Simulation summary

SCAN gives B2 PdTi a cell volume per atom of 15.5 A^3/atom. Measurements on PdTi (Pm-3m) find a volume of 16.08 Å³/atom (diffraction).
r²SCAN50 predicts that ZnCaSiGeN4 in I-4, tetragonal (under biaxial strain of +1% in the (001) plane) has a calculated band gap of 6.51 eV.
HSE06+D3 gives C6H10Br2HgN2S4 in P-1, triclinic (at p = 6 GPa) a cell volume per atom of 11.1 A^3/atom. Measurements on C6H10Br2HgN2S4 (P-1) at ambient pressure find a volume of 14.02 Å³/atom (293 K, diffraction).
HSE06 predicts that Au4B4TeSSe6 in P1, triclinic has a cell volume per atom of 19.0 A^3/atom.
AM05 gives Cd4SSe2Te in I-42m an elastic constant C13 of 46.75 GPa, an elastic constant C33 of 62.52 GPa, an elastic constant C44 of 21.82 GPa, a Poisson's ratio νH in the Hill approximation of 0.372, an aggregate compressional wave velocity VP of 3.589 km/s and an isotropic aggregate VS of 1.622 km/s.
GW (G0W0 from HSE06) gives PbCs2F6 in Fm-3m, cubic a calculated direct gap Eg,dir of 8.110 eV.
WC predicts that Cd3SbBr3 in Pm-3m has a calculated band gap of 0.00 eV.
MACE-MPA-0 (machine-learned potential) gives FePt6Ag in I4/mmm a G_Hill of 75.35 GPa, a Young's modulus (Voigt–Reuss–Hill average) of 202.7 GPa, a Γ-point frequency of the computational cell's topmost phonon branch of 205.6 cm⁻¹, a Poisson's ratio νH in the Hill approximation of 0.345, an aggregate compressional wave velocity VP of 4.218 km/s and an isotropic aggregate VS of 2.051 km/s.
LAK gives FeSi-type chromium monosilicide (under uniaxial strain of -3% in the [110] direction) a D(E) averaged from about 0.2 eV below to about 0.2 eV above EF of 0.911 states/eV per atom.
HISS+SOC predicts that GaPt3Y4 in Pmm2, orthorhombic (under biaxial strain of +2% in the (001) plane) has a cell volume per atom of 22.9 A^3/atom.
PBEsol predicts that CuCaPH in P63mc, hexagonal has an E_f of -0.55 eV atom⁻¹.
r2SCAN gives MnSb4Se7 in C2/m, monoclinic (spin spiral with a rotation angle of 120°) (remark: doubtful) an E − E(FM start) of -1.491 meV per Mn atom.
PBEsol predicts that Mn2HfP2 in I4/mmm, tetragonal has a D_calc of 9.133 g/cm^3, a mean NN distance of 2.327 Å, a length of lattice vector a of 3.794 Å, a length of lattice vector c of 8.851 Å and a mean Hf-site bond distance (CN = 16) of 2.914 Å.
LDA predicts that SnAu in Cmmm, orthorhombic (remark: doubtful: it includes the strain energy of another functional's geometry) has a ΔE relative to P4/mmm of 3.55 meV/atom.
HSE06+D3(BJ) predicts that orpiment (arsenic(III) sulfide) (uniaxial [001] strain of -3.6%, laterally clamped) has a calculated direct gap Eg,dir of 2.899 eV. Measurements on unstrained As2S3 (phase not stated) find a smallest direct gap of 2.9 eV (single crystal, optical absorption and reflectivity).
r2SCAN predicts that Zr4Ru2NiGa in R-3m has a D(E) averaged from about 0.2 eV below to about 0.2 eV above EF of 0.751 states/eV per atom.
r2SCAN gives Tl2CuNiCl6 in P-3m1 an E_f of -0.99 eV atom⁻¹.
rVV10 predicts that Mo2VReS8 in Imm2 has a bulk elastic modulus of 57 GPa.
PBEsol gives triuranium octaoxide in Cmmm, orthorhombic (initial space group Cmmm) a highest spin magnetic moment among all atomic sites of 0.598 μB.
SCAN predicts that Ga3Y in I4/mmm, tetragonal has a D(E) averaged from about 0.4 eV below to about 0.4 eV above EF of 0.474 states/eV per atom.
PET-OMat-S (machine-learned potential) predicts that AgAu2Ni3Ge2 in Amm2, orthorhombic has a G_Hill of 25.81 GPa, a Young's modulus (Voigt–Reuss–Hill average) of 71.45 GPa, a Poisson's ratio νH in the Hill approximation of 0.384, an aggregate compressional wave velocity VP of 3.473 km/s, an isotropic aggregate VS of 1.507 km/s and a Debye temperature from elastic constants of 205.3 K.
r2SCAN predicts that CrTi3HfC5 in R3m, rhombohedral (under biaxial strain of -1.5% in the (0001) plane) has a cell volume per atom of 10.0 A^3/atom.
r2SCAN predicts that perovskite lanthanum titanium trioxide in Pnma, orthorhombic (sheared by +2.25% between the [010] and [001] axes) has a D(E) averaged from about 0.4 eV below to about 0.4 eV above EF of 0.479 states/eV per atom, an energy relative to the unstrained structure of 1.452 meV/atom and a shearing stress (τ) of 1.683 GPa.
GAM predicts that Ni2Mg2Si3 in C2/m, monoclinic (at p = 8 GPa) has a D(E) averaged from about 0.2 eV below to about 0.2 eV above EF of 0.269 states/eV per atom.